Calculated properties

1. Zn2SeS (Pca21): HSE06, with r²SCAN's spin-orbit correction calculated band gap in the cell 2.87 eV
2. B2 Ir11 Rh1 Sc2 Sn2 (#123), (102)-oriented surface: r²SCAN work function 5.19 eV
3. Ga1 In1 N4 Zn3 (#29): r²SCAN density 6.49 g/cm³, energy above competing phases 34 meV/atom, cohesive energy 3.35 eV/atom, states at Fermi level 0.00 per eV per atom
4. BaC₂O₄·H₂O (#12): the RPA on the volume (on r²SCAN's orbitals) volume by the RPA 11.59 Å³ per atom; vs experimental value: volume = 11.55 Å³/atom (293 K, diffraction)
5. Ba3CaGeN4 (P21/c): r²SCAN density 5.56 g/cm³, energy above competing phases 73 meV/atom, cohesive energy 4.18 eV/atom
6. aluminum phosphate (#87), compare: structure: GGA-PBEsol volume in PBEsol 13.03 Å³ per atom, formation energy in PBEsol -2.409 eV per atom; vs experimental value: AlPO4 (P3221): volume = 12.88 Å³/atom (298 K, diffraction); AlPO4 (phase not stated): formation enthalpy = -1733.8 kJ/mol, or -2.9949 eV/atom (single crystal, 298 K)
7. Ba2Sr2MnFeTaWO12 (Cc): r²SCAN volume 13.3 Å³/atom
8. Ga2 Mo4 Ti1 (#10), no spin: r²SCAN volume 15.2 Å³/atom
9. Os2TaAl (P4/mmm): r²SCAN net magnetic moment 0.00 μB/atom
10. Bi2 Te5 V1 (#6): r²SCAN+rVV10 density 7.18 g/cm³, energy above competing phases 95 meV/atom, cohesive energy 3.10 eV/atom
11. LiCr5Si8O24 (P-1): r²SCAN+U+rVV10 net magnetic moment 0.00 μB/atom
12. SrBiMnFeO5 (P4/nmm): r²SCAN formation energy -1.93 eV/atom